r2SCAN+rVV10 gives PbSe in I4/m a ΔEf of -0.5 eV per atom. In the lab, PbSe (Fm-3m) shows a formation enthalpy of -102.93 kJ/mol.

r²SCAN gives Ag1 Ga2 Li1 Te4 in I4̄ a ΔEf of -0.5 eV per atom.

HSE06 gives La2 Se11 Y4 in Pm a computed lowest direct bandgap of 1.24 eV.

optB86b-vdW predicts that MgHfPt2Sb2 in I-42d has an atomic volume of 21 Å³ per atom.

r²SCAN predicts that ordered MnSe₀.₅S₀.₅ in P6̄m2 has a largest altermagnetic band splitting of 1.06 eV, an average AM spin splitting of 0.202 eV and an energy by which the lowest altermagnetic ordering is favored over its best non-AM competitor of 55.8 meV per magnetic atom.

GGA-PBE gives LuTaCS in R3m a crystal density of 11.14 g/cc, a cohesive energy of 6.87 eV per atom and an electronic density of states at the Fermi level N(EF) of 0.07 per eV per atom.

r²SCAN gives Al1 Ni1 Ti1 in Cmcm a maximum local magnetic moment of 0.76 Bohr magnetons, a magnetization of 0.30 T, an absolute spin polarisation at the Fermi level of 22 % and an E(lowest non-FM order) − E(FM) of 12 meV per magnetic atom.

HSE06 gives Bi1 Ge1 Lu1 O8 W1 in I4̄ a computed Eg of 3.6 eV.

HSEsol predicts that Rb2CuInBr6 in R3 has a computed Eg of 2.2 eV.

r²SCAN gives F6 K2 Mn1 Na1 in I4/mmm (remark: the magnetic order is undecided) a maximum local magnetic moment of 3.24 Bohr magnetons, a magnetization of 0.33 T and an E(lowest non-FM order) − E(FM) of 0.0 meV per magnetic atom.

r²SCAN gives EuAgP in P63/mmc a maximum local magnetic moment of 6.86 Bohr magnetons, a magnetization of 1.23 T, an absolute spin polarisation at the Fermi level of 100 % and an E(lowest non-FM order) − E(FM) of 9 meV per magnetic atom.

r2SCAN+U predicts that Ca1 O4 W1 in P2/c has an atomic volume of 13 Å³ per atom. Experimentally, Ca1 O4 W1 (I41/a) has a volume of 13.03 Å³/atom (diffraction).

GGA-PBE gives As2 Co1 Fe1 Hf2 in I4̄2d a crystal density of 10.36 g/cc, an energy relative to competing phases of 121 meV/atom, a cohesive energy of 5.40 eV per atom and an electronic density of states at the Fermi level N(EF) of 0.62 per eV per atom.

r2SCAN+U gives F2 Mn1 O5 Ta2 in I4̄m2 an atomic volume of 14 Å³ per atom.

optB86b-vdW predicts that Se4 Ta3 Te2 in P3m1 has an atomic volume of 24 Å³ per atom.

r²SCAN predicts that scheelite-type YAsO4 in I41/a has a crystal density of 5.41 g/cc and a cohesive energy of 5.67 eV per atom. When YAsO4 (chernovite (zircon type), I41/amd) is measured, the density is 4.85 g/cm³.